DFT results

TiRh (P4/mmm) by LDA (VWN) -> density of electronic states g(E) within roughly 0.2 eV on either side of the Fermi level 1.259 states/eV per atom, avg. Fermi velocity v_F 3.490 10⁵ m/s
Cu4KRbCl4I2 (Pm) by DFT (PBEsol) -> atomic volume 25.5 A^3/atom
BaMgS2 (Pmmn) by MACE-MPA-0 (machine-learned potential) -> Voigt–Reuss–Hill shear modulus 25.22 GPa, Young's modulus (Voigt–Reuss–Hill average) 64.91 GPa, VRH Poisson's ratio 0.287, longitudinal acoustic velocity (polycrystalline average) 4.835 km/s, speed of sound (shear waves, polycrystal) 2.643 km/s, Debye temperature from elastic constants 296.3 K
Mg2GeO4 (magnesium orthogermanate) (I-42d) by PET-MAD-S 1.6 (machine-learned potential) -> atomic volume 12.1 A^3/atom [lab value: Mg2GeO4 (Fd-3m): volume = 10.01 Å³/atom (diffraction)]
HfTi5Sn2O (Cm) by DFT (PBEsol) -> density of electronic states g(E) within roughly 0.2 eV on either side of the Fermi level 0.939 states/eV per atom
Ga2CuTe4 (Ama2) by HISS (remark: doubtful: it includes the strain energy of another functional's geometry) -> ΔE vs. I-42m order 7.787 meV per atom
U2N2Se (P-3m1) by DFT (PBEsol) -> minimum optical phonon frequency ω_min at the Γ point (imaginary modes negative) 104.3 1/cm
Ag8Fe (I4/mmm) by DFT (PBEsol) -> mass density 10.47 g cm⁻³, mean nearest-neighbour (NN) spacing 2.805 Å, length of lattice vector a 8.547 Å, c 3.991 Å, mean distance d_avg of the 12 nearest atoms from the Ag site 2.844 Å
PtLi2Br6 (Fm-3m) by DFT-LDA (remark: doubtful) -> hole effective mass m_h* harmonically averaged over directions 0.858 m_0
MnFe2 (C2/m), +1.5% strain applied along the [010] axis by HSE06 hybrid DFT -> density of electronic states g(E) within roughly 0.4 eV on either side of the Fermi level 0.391 states/eV per atom, largest single-site spin moment (m_max) 3.426 Bohr magnetons
AlGaPAs (P3m1), -1.5% biaxial strain parallel to (0001) by PET-MAD-S 1.6 (machine-learned potential) -> atomic volume 21.1 A^3/atom
montroydite (mercury oxide) (Pnma) by MS1 (remark: doubtful) -> hole effective mass m_h* harmonically averaged over directions 1.231 m_0
hexagonal zinc(II) sulfide by DFT (PBEsol) -> structural energy difference relative to the P3m1 form 1.57 meV per atom
Nb4HfSe7Te3 (P3m1) by r²SCAN+rVV10 -> computed band gap E_g 0.00 eV
ZrPbLa2O6 (R3) by r2SCAN meta-GGA -> computed minimum direct energy gap 3.503 eV
NiCo2Si2 (P3m1) by OFR2 (remark: doubtful: it includes the strain energy of another functional's geometry) -> enthalpy of formation -0.09 eV/atom
Ti3HfSi2C6 (P3m1), ε = +2.4% along [11-20], all other strain components zero by DFT (PBEsol) (remark: doubtful) -> electron effective mass 0.67 m_0
MgMnSi (P4/nmm) by MS2 -> computed band gap E_g 0.00 eV
Rh3Mn2In (P4/mmm), +1.6% strain applied along the [001] axis by LAK -> atomic volume 15.9 A^3/atom
NiGeO2 (P1), P = 4 GPa by DFT (PBEsol) -> length of lattice vector a 4.196 Å, b-axis lattice constant 4.831 Å, c 5.103 Å, mass density 6.610 g cm⁻³, mean nearest-neighbour (NN) spacing 1.846 Å, shortest O–neighbor distance in the first coordination shell 1.807 Å
CuScSe2 (P3m1) by PET-OMAD-S+D3(BJ) (machine-learned potential) -> enthalpy of formation -1.09 eV/atom
BaLiSeF (P4/nmm) by HSE06 hybrid DFT -> atomic volume 21.5 A^3/atom
UCoGa5 (P4/mmm), +3% uniaxial strain along [001] by r2SCAN meta-GGA -> atomic volume 17.0 A^3/atom [lab value: unstrained UCoGa5 (P4/mmm): volume = 17.24 Å³/atom (diffraction)]
LiNaGeTeO6 (R3), -2% biaxial strain parallel to (0001) by HSE06 hybrid DFT -> computed band gap E_g 5.58 eV